Crystal, Space group, System, Theory, Remark, Result, experimental value
CuI, -, "sheet, -3% uniaxial strain in its plane, at right angles to a shortest lattice vector", GFN1-xTB (tight binding), -, energy relative to the unstrained structure 3.538 meV per atom; 2D uniaxial stress σ (positive in tension) -0.789 N/m, -
W2CuAl5, P4/mmm, (110)-plane biaxial strain: +1.6%, SCAN, doubtful, electronic density of states near the Fermi level (within about 0.2 eV) 0.102 states/eV per atom, -
TiSiO4, P-421m, at the lattice parameters of GeSiO4, DFT (PBE), -, shear modulus (VRH average) 145.1 GPa; VRH Young's modulus 373.2 GPa; elastic stiffness constant C11 361.0 GPa; elastic stiffness constant C12 248.1 GPa; elastic stiffness constant C13 204.7 GPa, -
KYAg8, C2/m, "-4.5% biaxial strain parallel to (001), zero out-of-plane strain", DFT (PBEsol), -, electronic density of states near the Fermi level (within about 0.2 eV) 0.354 states/eV per atom, -
Si4C3Ge, P63mc, -4.5% uniaxial strain along [0001], SCAN, -, atomic volume 12.2 Å^3/atom, -
Ga2NAs, R3m, -, DFT (PBE), -, lattice parameter a 3.634 Å; c-axis length 18.29 Å; crystal density 5.441 g/cm^3; mean nearest-neighbor separation 2.118 Å, -
MnFeCo2, Cmm2, -, optB88-vdW, -, net magnetization 1.87 μB/atom, -
L11 PtCu, -, (0001)-plane biaxial strain: -1%, DFT (PBE), -, lattice parameter a 2.708 Å; c-axis length 13.11 Å; crystal density 15.47 g/cm^3; mean nearest-neighbor separation 2.686 Å; shortest bond length from Pt to its first coordination sphere 2.686 Å; maximum first-shell Pt–neighbour separation r_max 2.708 Å, "unstrained PtCu (L1_1 (rhombohedral, ordered), R-3m): a = 2.7, c = 12.9 Å; unstrained PtCu (rhombohedral mineral, R-3m): density = 15.63 g/cm³ (calculated from X-ray cell)"
MoNiSi, F-43m, -, DFT (PBE), -, electronic density of states near the Fermi level (within about 0.2 eV) 0.909 states/eV per atom; mean magnitude of the group velocity on the Fermi surface 1.990 10⁵ m/s; degree of spin polarisation around EF 24.63 %; max. atomic spin moment ms 1.050 Bohr magnetons, -
GeSi5N8, Pm, -, DFT-LDA, -, calculated lowest direct band-gap energy E_dir 4.154 eV, -
Re2S3Se, P3m1, at the lattice parameters of W2S3Se, DFT (PBEsol), -, calculated band gap 0.00 eV, -
Ag, -, -, GFN1-xTB (tight binding), -, atomic volume 18.9 Å^3/atom, volume = 17.06 Å³/atom (diffraction)
rock-salt ScN, Fm-3m, "+3.6% biaxial strain parallel to (001), zero out-of-plane strain", PET-OMat-S+D3(BJ) (machine-learned potential), -, "energy relative to the unstrained structure 41.11 meV per atom; average in-plane normal stress (+ tensile, − compressive) 14.77 GPa", -
Fe4Co3Pt, Cmmm, -, DFT (PBEsol), -, formation enthalpy 0.00 eV per atom, -
HfTaAlC, P63mc, -, TPSS, -, calculated band gap 0.00 eV, -
HoOs2Sn2, I4/mmm, -, DFT (PBEsol), -, atomic volume 21.1 Å^3/atom, -
LaAlO3, P3m1, -, DFT-LDA, -, atomic volume 12.6 Å^3/atom, LaAlO3 (Pm-3m): volume = 11.11 Å³/atom (diffraction)
fluorite TiO2, -, -, GW (G0W0@PBE), -, calculated band gap 2.26 eV, "TiO2 (anatase, I41/amd): band gap = 3.2 eV"
Zn3SeTe2, I-4m2, -, DFT-LDA, -, me* 0.08 m_e, -
tetragonal Ru2Ge3, -, -, PBE0@PBE, -, calculated lowest direct band-gap energy E_dir 1.426 eV, "band gap = 0.34 eV (high-temperature, thermal gap)"
Sn3PbSe2Te2, I4/mmm, (001)-plane biaxial strain: -3%, DFT-LDA, -, atomic volume 26.7 Å^3/atom, -
Au4InBi, R3, "+3% uniaxial strain along [0001], other dimensions held", DFT (PBEsol), doubtful, energy relative to the unstrained structure 6.995 meV per atom, -
TaNb3N4, Imm2, -, DFT (PBEsol), -, lattice parameter a 2.955 Å; cell length b 11.04 Å; c-axis length 5.119 Å; crystal density 10.26 g/cm^3; mean nearest-neighbor separation 2.187 Å; shortest bond length from Nb to its first coordination sphere 2.193 Å, -
TaNbS4, P-3m1, "ε_[1-100] = -1.2%, uniaxial", PBE+D3(BJ), -, electronic density of states near the Fermi level (within about 0.4 eV) 0.461 states/eV per atom; energy relative to the unstrained structure 1.514 meV per atom; uniaxial normal stress (compression negative) -2.059 GPa, -